DFT results

At the GGA-PBEsol level, VCoSb in F-43m shows a unit cell dimension a of 5.747 Å. In the lab, VCoSb (F-43m) shows a = 5.8 Å (half-Heusler).
According to HSE06 hybrid DFT, the Na(Ca) defect in calcium oxide in No. 139 (under +3% of biaxial strain in the (001) plane, 1 in 16) has a calculated largest gap near EF of 5.162 eV and a calculated HOMO-LUMO gap of 0.000 eV. In the lab, undoped CaO (Fm-3m) shows a band gap of 7.0 eV.
According to GGA-PBE, the (110) surface of zinc-blende HgSe in F-43m (15.5 Å film) has a CBM depth below vacuum of 5.17 eV.
At the EAM (force field) level, CoPdNi in No. 107 shows a bulk modulus of 164 GPa.
According to PW91, the neutral Va(P) defect in MgVPBr in No. 123 (32-atom cell, from the pure elements) (remark: doubtful: it includes the strain energy of another functional's geometry) has a ΔEf of 2.09 eV.
According to GW (G0W0@PBE), aluminum arsenide has a calculated VBM–CBM gap of 1.94 eV. In experiments on it, the band gap is 2.16 eV (approximate).
At the HSE06 hybrid DFT level, the Mg2AsI (11-20) surface in No. 160 (8.8 Å film) shows a calculated VBM–CBM gap of 2.00 eV.
At the GGA-PBE level, the lonsdaleite silicon (11-20) surface (7.6 Å film, hydrogen-capped) shows an ionization potential of 4.92 eV.
According to PBE+D3(BJ), the Zn(In) defect in InGa3Te4 in No. 156 (1 in 4) has an average DOS within approximately ±0.4 eV of the Fermi level of 0.111 states/eV per atom.
At the r2SCAN meta-GGA level, the P(Se) defect (4-fold site) in Ti3Se4 in No. 176 (1 in 16) shows an average DOS within approximately ±0.4 eV of the Fermi level of 0.598 states/eV per atom.
According to r2SCAN meta-GGA, ScAl2In3N6 in P2/m has a ρ of 6.565 g cm⁻³, a mean NN distance of 2.175 Å, a unit cell dimension a of 5.471 Å, a lattice parameter b of 3.156 Å, a cell parameter along the c axis of 7.727 Å and an angle between the a and c axes of the conventional cell of 90.11 °.
According to SevenNet-l3i5 (machine-learned potential), tetragonal strontium molybdate has a cell volume per atom of 15.3 Å³ per atom. As measured, it has a volume of 14.55 Å³/atom (diffraction).
According to PET-OMAD-S+D3(BJ) (machine-learned potential), a two-dimensional crystal of BiSbSeTe2 in No. 160 (3 layers) has a cleavage energy Ecl of 0.71 J/m^2.
At the GGA-PBE level, La2Pd4Zn3Ge3 in No. 191 shows a calculated VBM–CBM gap of 0.00 eV.
According to GGA-PBEsol, the TaNbSb2 (010) surface in No. 44 (7.4 Å film) has a vacuum work function of 4.55 eV.
At the DFT-LDA level, the Ga(Si) defect (next to 4 Ge) in GeSi2C2Sn in No. 156 (8.33% Ga) shows an average DOS within approximately ±0.4 eV of the Fermi level of 0.144 states/eV per atom.
At the r2SCAN meta-GGA level, the TiFeB2 (100) surface in No. 31 (7.5 Å film) (remark: not the ground state) shows a magnetic moment of 0.32 μB/atom.
At the GGA-PBEsol level, the neutral Nb(i) defect in NbW2MoSe8 in No. 25 (24-atom cell) (remark: doubtful) shows an average DOS within approximately ±0.4 eV of the Fermi level of 0.426 states/eV per atom.
According to r2SCAN meta-GGA, the AgAl5 (100) surface in No. 12 (14.0 Å film) has a calculated VBM–CBM gap of 0.00 eV.
According to revPBE, the C(N) defect (site 1 of 2) in Li4H3ZnN3 in No. 44 (16.7% C) has a calculated largest gap near EF of 1.753 eV and a calculated HOMO-LUMO gap of 0.000 eV.
At the GGA-PBE level, InAlO3 in No. 155 (remark: doubtful) shows a hole effective mass mh* harmonically averaged over directions of 1.843 m_e.
According to DFT-LDA, the (10-10) surface of B6N3AsP2 in P31m (4.3 Å film) has a surface energy γ of 0.67 J/m^2.
At the r2SCAN meta-GGA level, the (001) surface of PdF2 in Pa-3 (5.3 Å film) (remark: doubtful: it includes the strain energy of another functional's geometry) shows a surface energy γ of -0.15 J/m^2.
At the PET-MAD-S 1.6+D3(BJ) (machine-learned potential) level, the Sn(As) defect (site 3 of 3) in In6PAs5 in No. 3 (1 in 10) shows a substitutional energy of 1.60 eV.